DFT results

Ag3GaO3 [R32, no. 155] was studied in WC, where its atomic volume equals 14.4 A^3/atom. Within LDA+SOC, In3P2Sb [I-4m2, no. 119] (biaxial ε_∥ = -0.5%, (110) plane) is found to have an atomic volume of 27.4 A^3/atom. When Ru (P63/mmc) is measured, the volume is 13.57 Å³/atom (diffraction). Within RPBE, hcp ruthenium [P6_3/mmc, no. 194] is found to have an atomic volume of 14.0 A^3/atom. Al6Ir2Pt [Pmmm, no. 47] (biaxial ε_∥ = -0.5%, (001) plane) was studied in PET-OMAD-S (machine-learned potential), where its atomic volume equals 16.9 A^3/atom. Within SevenNet-0 (machine-learned potential), C5Mo2W3 [Cm, no. 8] (biaxial ε_∥ = -0.75%, (100) plane) is found to have an atomic volume of 10.5 A^3/atom. Within r2SCAN, CNbOV [R3m, no. 160] is found to have an atomic volume of 10.5 A^3/atom. AlIn2P3 [P-3m1, no. 164] was studied in vdW-DF-cx, where its atomic volume equals 19.6 A^3/atom. Within PBE, Co2CuTe4 [Fd-3m, no. 227] is found to have an atomic volume of 22.3 A^3/atom. As measured, ZrSiO4 (I41/amd) has a volume of 10.86 Å³/atom (diffraction). Within PBEsol, zirconium silicate [F-43m, no. 216] is found to have an atomic volume of 23.4 A^3/atom. Within PBEsol, pyrite-type cadmium peroxide is found to have an atomic volume of 12.5 A^3/atom. As measured, NiSi2 (Fm-3m) at ambient pressure has a volume of 13.17 Å³/atom (diffraction). Within GFN1-xTB (tight binding), NiSi2 [Fm-3m] (at 9 GPa) is found to have an atomic volume of 13.9 A^3/atom. Mo2Se3Te [P3m1, no. 156] (biaxial ε_∥ = -1%, (0001) plane) was studied in MACE-MPA-0+D3(BJ) (machine-learned potential), where its atomic volume equals 21.1 A^3/atom.